First-principles data

Calculations on SiP (R3m) with HSE06+D3 yield a theoretical minimum direct band gap of 2.791 eV and an orientationally averaged effective hole mass (harmonic average) of 0.449 m_e. Experiment gives SiP (Cmc21) a band gap of 1.71 eV.
Calculations on EuAuZn2Ge (Fmm2) with r²SCAN yield a K$_{0}$ of 79 GPa.
Calculations on neutral v$_{\mathrm{Nb}}$ in NbPd$_{6}$Zn (P4/mmm) (32-site supercell) with r²SCAN yield a mean outward NN displacement Δr around the defect of 0.011 angstrom and a max. displacement of host atoms of 0.040 angstrom.
With r²SCAN0, we obtain for Sc$_{12}$TiCu$_{13}$O$_{26}$ (R$\bar{3}$) a theoretical occupied-unoccupied gap of 3.574 eV and a maximum spin magnetic moment on a single atom of 0.792 μB.
With HSE06, we obtain for a (100) slab of Nb$_{8}$Ni (I4/mmm) (4.8-Å-thick slab) (remark: doubtful: it includes the strain energy of another functional's geometry) a surface formation energy of 2.64 J m⁻².
With vdW-DF, we obtain for a (110) slab of CaLaInGa (F$\bar{4}$3m) (8.0-Å-thick slab) a mean density of states in a window of roughly ±0.2 eV centred on E$_{F}$ of 0.756 states/eV per atom.
With r²SCAN, we obtain for neutral v$_{\mathrm{Y}}$ in MgY$_{2}$HfO$_{6}$ (P2$_{1}$/c) (40-atom simulation cell, with respect to the elemental phases) an E$_{f}$ of 13.59 eV.
Calculations on Mo$_{\mathrm{Ta}}$ in Na$_{2}$LiTaS$_{4}$ (P$\bar{4}$2m) (1 of 4 replaced) with DSH (remark: doubtful) yield a theoretical largest energy gap near the Fermi level of 3.684 eV.
With MACE-MPA-0 (machine-learned potential), we obtain for a (010) slab of Pd$_{2}$P (Cmc2$_{1}$) (8.3-Å-thick slab) a surface formation energy of 0.74 J m⁻².
With BEEF-vdW, we obtain for V$_{2}$Ni$_{8}$AlGa (P$\bar{1}$) a formation energy from the elements of -0.28 eV per atom.
With r²SCAN, we obtain for a (110) slab of Ca$_{5}$Zn$_{4}$Ge (P4/mmm) (7.6-Å-thick slab) a surface formation energy of 0.75 J m⁻².
Calculations on Se$_{\mathrm{Br}}$ (site 1 of 3) in ZrIBr$_{2}$ (Amm2) (1 of 16 replaced) with r²SCAN+D3(BJ) yield a substitutional energy of 0.40 eV.
Calculations on a neutral Sc vacancy (site 2 of 2) in LaLuSc2Se6 (P3m1) (30-atom cell, from the pure elements) with r²SCAN (remark: doubtful: it includes the strain energy of another functional's geometry) yield an E$_{f}$ of 6.34 eV.
Calculations on neutral v$_{\mathrm{Al}}$ (14-fold site) in MnCo$_{3}$Al$_{4}$ (P4/mmm) (32-site supercell) with r²SCAN (remark: doubtful) yield a mean outward NN displacement Δr around the defect of -0.040 angstrom and a max. displacement of host atoms of 0.089 angstrom.
With HSE06, we obtain for a (001) slab of ScPtAl (Pnma) (15.0-Å-thick slab) (remark: doubtful: it includes the strain energy of another functional's geometry) a surface formation energy of 1.75 J m⁻².
Calculations on neutral v$_{\mathrm{Y}}$ in Y$_{2}$Ir$_{3}$Ga (R$\bar{3}$m) (24-atom simulation cell, with respect to the elemental phases) with PET-OMAD-S (machine-learned potential) yield an E$_{f}$ of 3.15 eV.
Calculations on Y$_{4}$InSnC$_{2}$ (P$\bar{6}$m2) with HSE06 yield a mean density of states in a window of roughly ±0.4 eV centred on E$_{F}$ of 0.322 states/eV per atom.
With MS-PBEl, we obtain for a (10$\bar{1}$0) slab of Pb$_{5}$CdS$_{6}$ (P$\bar{3}$m1) (3.6-Å-thick slab) an ionization potential of 4.51 eV.
With LDA, we obtain for Mg$_{2}$Pd$_{2}$In$_{3}$ (C2/m) a mean density of states in a window of roughly ±0.2 eV centred on E$_{F}$ of 0.281 states/eV per atom.
With EAM (force field), we obtain for AuCu4 (I4/m) (remark: without LO-TO splitting) a highest optical phonon frequency at Γ of 229 cm-1.
With WC, we obtain for a (0001) slab of Ir$_{2}$In$_{3}$ (P$\bar{3}$m1) (16.5-Å-thick slab) (remark: doubtful: it includes the strain energy of another functional's geometry) a surface formation energy of 1.11 J m⁻².
With HISS, we obtain for a (110) slab of Sc$_{2}$ZrZn (P4/mmm) (9.0-Å-thick slab) a workfunction of 3.38 eV.
Calculations on a (111) slab of Rb$_{2}$PdF$_{6}$ (Fm$\bar{3}$m) (14.8-Å-thick slab) with r²SCAN yield a theoretical E$_{g}$ of 2.81 eV.
With HISS+SOC, we obtain for a 2D sheet of PbBi$_{2}$S$_{4}$ (R$\bar{3}$m) (layer number N = 1) a theoretical E$_{g}$ of 1.15 eV.
Calculations on neutral Ru$_{\mathrm{Si}}$ in Ru$_{2}$Si (C2/m) (36-site supercell) with HSEsol yield a mean density of states in a window of roughly ±0.4 eV centred on E$_{F}$ of 0.505 states/eV per atom.
With OFR2, we obtain for V$_{6}$AlSn (Pm$\bar{3}$) a mean density of states in a window of roughly ±0.4 eV centred on E$_{F}$ of 1.253 states/eV per atom, a spin polarisation of the electronic states near the Fermi level of -15.84 % and a maximum spin magnetic moment on a single atom of 0.324 μB.
With r²SCAN, we obtain for La$_{3}$IrAu (Cmcm) a mean density of states in a window of roughly ±0.4 eV centred on E$_{F}$ of 0.886 states/eV per atom.
Calculations on Zn$_{8}$S$_{3}$Se$_{2}$Te$_{3}$ (Pm) with DD-r²SCANH yield a theoretical largest energy gap near the Fermi level of 2.290 eV and a theoretical occupied-unoccupied gap of 2.290 eV.
With r²SCAN+D3(BJ), we obtain for a 2D sheet of Pd$_{2}$Se$_{3}$ (Cmcm) (3-layer) an ionization potential of 4.93 eV.
Calculations on a (110) slab of Sc$_{4}$FeZn$_{3}$ (P4/mmm) (9.1-Å-thick slab) with PBEsol yield a mean density of states in a window of roughly ±0.2 eV centred on E$_{F}$ of 1.035 states/eV per atom, a spin polarisation of the electronic states near the Fermi level of -19.35 % and a maximum spin magnetic moment on a single atom of 1.310 μB.
With WC, we obtain for a (10$\bar{1}$0) slab of Mg$_{3}$Y$_{3}$PtPd$_{2}$ (P$\bar{6}$2m) (6.3-Å-thick slab) (remark: doubtful: it includes the strain energy of another functional's geometry) a surface formation energy of 1.36 J m⁻².
Calculations on AuAlSe$_{2}$ (I$\bar{4}$2d) with HSE06 yield a V/N of 24.2 A^3/atom.